Calculated properties

Formula	Space group	Case	Method	Result	experiment
CdSe4Zn3	P-4m2	-	DFT-HSE06	theoretical maximum bandgap in the neighbourhood of the Fermi energy 2.015 eV; theoretical E_LUMO − E_HOMO 2.015 eV	CdSe4Zn3 (alloy, F-43m): band gap 2.46 eV (film, 15 K, photoluminescence)
Se6Ti2Zr	C2/m	two-dimensional structure, 2-layer	rVV10	WF 5.49 eV	-
PdPtTe4	C2/m	-	DFT-PBEsol	wavenumber of the lowest-lying optical phonon at the Brillouin zone centre (negative if imaginary) 42.45 cm^-1	-
C4NbTa2Ti(1 1 0) slab	P4mm	11.0 Å thick film	DFT-PBEsol	surface energy γ 1.85 J/m2	-
MgPb4S4Se	C2/m	(010) surface, 8.2 Å film	DFT-r2SCAN	surface energy γ 0.30 J/m2	-
LaCuIrGe2	I-4m2	-	DFT-PBEsol	density of states within about 0.4 eV of the Fermi energy 0.640 states/eV per atom	-
Cu2La3Ni7(1 0 0) slab	C2/m	12.3 Å thick film	DFT (LDA)	density of states within about 0.2 eV of the Fermi energy 0.675 states/eV per atom	-
Al2Au2Zn(0 1 0) slab	Pmmn	8.7 Å thick film	r²SCAN+D3(BJ)	density of states within about 0.2 eV of the Fermi energy 0.350 states/eV per atom	-